C14H10N2NiO4S4 (P-1): theory against experiment

Volume. Calculations give 10.94 Å³/atom with r2SCAN+rVV10. In the lab it is 11.36 Å³/atom (150 K, diffraction).